Calculated properties

formula, symmetry, system, theory, remark, result, lab value
scandium aluminate, R32, under biaxial strain of -1.5% in the (11-20) plane, DFT (PBEsol), -, a-axis lattice constant 5.022 Å; c 13.36 Å; theoretical density 4.040 g/cm³; average nearest-neighbor distance 1.936 Å; minimum first-shell distance around O 1.887 Å; longest O–neighbour distance in the first coordination sphere 2.006 Å, "unstrained ScAlO3 (perovskite, Pnma): density = 4.28 g/cm³"
Ti6CN5, P2/m, applied [010]–[100] shear of +2.25%, PET-MAD-S 1.6 (machine-learned potential), -, E_strain 2.364 meV atom⁻¹; shear stress τ 3.539 GPa, -
BiSbSeTe2, R3m, P = 3 GPa, PBE+D3(BJ), -, mean atomic volume 28.9 Å^3/atom, -
brookite titanium dioxide, -, "+1.6% equibiaxial strain in (010), other strain components zero", Buckingham (force field), -, E_strain 6.926 meV atom⁻¹; mean in-plane stress σ∥ (positive = tensile) 6.356 GPa, -
silver plumbite, C2/c, uniaxially strained by -3% along [100], HSE06@PBE, -, calculated band gap Eg 2.38 eV, -
Cd2SSe, P63mc, -, DFT (PBEsol), without LO-TO splitting, highest phonon wavenumber at q = 0 (without LO–TO splitting) 288 cm-1, -
Au3In4Sn2, P3m1, -, DFT (PBEsol), -, formation energy per atom -0.23 eV/atom, -
SnSiC2, R3m, under biaxial strain of +2.4% in the (0001) plane, RPBE+D3, without LO-TO splitting, highest phonon wavenumber at q = 0 (without LO–TO splitting) 780 cm-1, -
bismuth oxyselenide, I4/mmm, -, PET-OMAD-S (machine-learned potential), -, mean atomic volume 18.2 Å^3/atom, volume = 18.49 Å³/atom (diffraction)
Ag2AuIn3Sn2, Pm, -, TPSS, doubtful: it includes the strain energy of another functional's geometry, formation energy per atom -0.02 eV/atom, -
SnSSe, P-3m1, P = 2 GPa, DFT-LDA, -, calculated minimum direct band gap 0.866 eV, -
In3GaSe2S2, P3m1, -3% biaxial strain in the (0001) plane, r2SCAN+rVV10, -, minimum optical phonon frequency ω_min at the Γ point (imaginary modes negative) 19.55 cm-1, -
In3Al2PSb4, R3m, -, MACE-MPA-0 (machine-learned potential), -, bulk elastic modulus 47 GPa, -
Hf5S8Se2, P-3m1, -, PBE+D3(BJ), -, directionally averaged hole effective mass (harmonic mean) 0.313 m_0, -
Pb2ZrHfO6, P4mm, -, r2SCAN+rVV10, -, calculated minimum direct band gap 3.013 eV, -
MgGeCS, Pmm2, -, DFT (PBEsol), doubtful, directionally averaged hole effective mass (harmonic mean) 0.771 m_0, -
Cd2SeTe, P-4m2, -, DFT (PBE), -, bulk elastic modulus 39 GPa, -
Ti5CN4, R-3m, -, DFT-LDA, -, formation energy per atom -1.95 eV/atom, -
CrTaS4, Cmmm, on the lattice of CrTaSe4, DFT (PBEsol), -, total magnetic moment per atom 0.47 μB/atom, -
In2GeSiO7, Cm, under biaxial strain of +0.75% in the (100) plane, DFT (PBE), -, minimum optical phonon frequency ω_min at the Γ point (imaginary modes negative) 96.77 cm-1, -
HfW2CN2, P3m1, on the lattice of HfNb2CN2, r2SCAN+rVV10, -, density of states within about 0.2 eV of the Fermi energy 0.482 states/eV per atom, -
Mo6Cr6Fe, R-3m, -, DFT (PBE), -, total magnetic moment per atom 0.00 μB/atom, -
MgZnO2, P4/mmm, under biaxial strain of +1.5% in the (001) plane, WC, -, E_strain 3.023 meV atom⁻¹; mean in-plane stress σ∥ (positive = tensile) 3.957 GPa, -
Cd2FeAsO6, Cmc21, -, r2SCAN meta-GGA, -, largest local spin magnetic moment μ_spin 3.960 μB, -
BaSrZr2O6, P4/mmm, -, DFT (PBEsol), doubtful, directionally averaged hole effective mass (harmonic mean) 1.214 m_0, -
SnSi5Ge6, Cm, uniaxially strained by -0.5% along [010], rev-vdW-DF2, doubtful, conduction-band effective mass 0.27 m_0, -
titanium aluminide, P-6m2, -, DFT (PBEsol), -, mean atomic volume 16.4 Å^3/atom, -
TaNbO4, Pmmm, -, LAK, doubtful: it includes the strain energy of another functional's geometry, formation energy per atom -2.80 eV/atom, -
HfTi3Si4, Pmn21, under biaxial strain of -0.5% in the (001) plane, DFT-LDA, -, mean atomic volume 14.6 Å^3/atom, -
ScSi2TaO8, I-4m2, under biaxial strain of -0.75% in the (110) plane, DFT (PBEsol), without LO-TO splitting, highest phonon wavenumber at q = 0 (without LO–TO splitting) 1042 cm-1, -
Hf2CN, C2/m, "under uniaxial strain of -3% in the [100] direction, other dimensions fixed", DFT (PBEsol), -, density of states within about 0.4 eV of the Fermi energy 0.199 states/eV per atom; E_strain 18.55 meV atom⁻¹; tension-positive uniaxial stress -16.36 GPa, -
β-SrSi2, I41/amd, -, revPBE, -, calculated band gap Eg 0.00 eV, SrSi2 (P4132): band gap = 0.04 eV (infrared optical conductivity)